Compound & Space group & System & measured & Method & Remark & Result \\
\hline
monoclinic Cu$_{2}$HgGeSe$_{3}$Te & Cm & [010] axis strained uniaxially by +1.2% & - & DFT-r2SCAN & - & theoretical band-gap energy 0.00 eV \\
CuAl2-type AgIn$_{2}$ & - & [001] axis strained uniaxially by +0.75% & unstrained AgIn2 (I4/mcm): volume = 22.17 Å³/atom (diffraction) & r2SCAN+SOC & - & atomic volume 22.5 Å³ per atom \\
hexagonal Ni$_{2}$Mo$_{3}$O$_{8}$ & P6$_{3}$mc & +2% strain along the [0001] axis, no transverse cell relaxation & - & PBEsol+DMFT & doubtful: a label or description may not fit the structure that was computed & maximum PM-phase persistent d-shell moment 1.878 μ_B; largest instantaneous d-shell moment m$_{inst}$ 1.926 μ_B \\
monoclinic LiTlBr$_{2}$Cl$_{2}$ & Cm & - & - & rev-vdW-DF2 & doubtful & harmonic mean of the directional hole effective masses 1.124 m_e \\
rhombohedral AgSn$_{2}$Sb & R$\bar{3}$m & - & - & DFT-r2SCAN & - & average DOS within approximately ±0.2 eV of the Fermi level 0.395 states/eV per atom; average Fermi velocity 10.05 10⁵ m/s \\
rhombohedral Si$_{2}$HfVN$_{4}$ & R3m & - & - & DFT-PBEsol & - & net spin moment 0.09 Bohr magnetons per atom \\
tetragonal ScZr$_{4}$TiGe$_{4}$ & P4/m & - & - & r2SCAN+SOC & - & average DOS within approximately ±0.2 eV of the Fermi level 0.848 states/eV per atom \\
C2H8ClN5O & P-1 & -3% uniaxial strain along [001] & - & r2SCAN+D4 & - & harmonic mean of the directional hole effective masses 4.162 m_e; energy difference ΔE with respect to the unstrained lattice 1.020 meV/atom; σ$_{uniaxial}$ (tensile > 0) -1.118 GPa \\